Calculated properties

DFT (PBEsol) predicts that a (10-10) slab of trigonal NbZr2N3 (P-3m1) (5.5 Å thick film) has a work function Φ of 3.8 eV. rSCAN gives a (111) slab of fcc Pd (11.4 Å thick film) a work function Φ of 5.3 eV. Experimentally, it has a work function of 5.55 eV ((111) face). rev-vdW-DF2 gives a (11-20) slab of WC-type NbN (7.3 Å thick film) a work function Φ of 4.3 eV. In experiments on NbN (phase not stated), the work function is 3.92 eV. DFT (PBEsol) predicts that a (001) slab of cubic Mo (Im-3m) (6.3 Å thick film) has a work function Φ of 3.9 eV. Measurements on the (001) surface of Mo (Im-3m) find a work function of 4.4 eV (single crystal, (001) face). DFT (PBE) gives a (010) slab of orthorhombic MoW2Ge2Si4 (Imm2) (14.7 Å thick film) a work function Φ of 4.8 eV. vdW-DF predicts that an atomically thin sheet of monoclinic SnTiS4 (P2/m) (layer count 3) (remark: doubtful) has a work function Φ of 6.6 eV. DFT (PBE) predicts that the (11-20) surface of HfTaO4 (R-3m) (5.3 Å film) has a work function Φ of 3.1 eV. rev-vdW-DF2 gives an atomically thin sheet of CdI2-type PtSe2 (layer count 5) a work function Φ of 4.8 eV. DFT (PBE) gives a (100) slab of orthorhombic ordered Ga0.2Al0.8Sb (Imm2) (6.5 Å thick film) (remark: doubtful) a work function Φ of 4.7 eV. DFT (PBEsol) gives a (001) slab of orthorhombic MoWC (P21212) (6.0 Å thick film) a work function Φ of 4.5 eV. DFT-LDA gives a (11-20) slab of AlB2-type MgB2 (P6/mmm) (10.6 Å thick film) a work function Φ of 4.7 eV. DFT-LDA predicts that an atomically thin sheet of monoclinic ordered MoVSe1.5Te2.5 (Pm) (1-layer) (remark: doubtful) has a work function Φ of 4.9 eV. r2SCAN meta-GGA gives a (010) slab of orthorhombic ZrHf3CN (Amm2) (7.5 Å thick film) a work function Φ of 3.5 eV. PW91 gives a slab model of the (001) surface of Ag2Sc (t ≈ 14 Å, outermost Ag atoms replaced with Au) a work function Φ of 4.6 eV. r2SCAN+rVV10 gives an atomically thin sheet of MoTaSeS3 (remark: doubtful) a work function Φ of 6.1 eV. DFT (PBEsol) predicts that an atomically thin sheet of W2TiSe3Te3 (remark: doubtful) has a work function Φ of 4.9 eV. DFT-LDA predicts that a (100) slab of rutile VO2 (6.8 Å thick film) (remark: doubtful) has a work function Φ of 5.6 eV. In experiments on VO2 (P21/c), the work function is 4.81 eV. DFT (PBEsol) predicts that an atomically thin sheet of TaZrS4 has a work function Φ of 5.3 eV. RPBE+D3 gives a slab model of the (10-10) surface of Sn2CuAu (t ≈ 7 Å, outermost Sn atoms replaced with Sb) a work function Φ of 4.8 eV. DFT (PBEsol) gives a (001) slab of gamma-CuTi-type AgZr (19.6 Å thick film) a work function Φ of 4.1 eV. WC predicts that a (111) slab of cubic Cr (Im-3m) (5.7 Å thick film) (remark: doubtful) has a work function Φ of 4.1 eV. Experiment gives Cr (Im-3m) a work function of 4.5 eV. SCAN gives a (110) slab of B1 YN (5.2 Å thick film) a work function Φ of 2.8 eV. DFT-LDA gives the (001) surface of Ti3CN2 (I4/mmm) (6.4 Å film) a work function Φ of 3.3 eV. r2SCAN meta-GGA gives a (0001) slab of hexagonal GaCo3 (P63/mmc) (4.0 Å thick film) a work function Φ of 4.7 eV.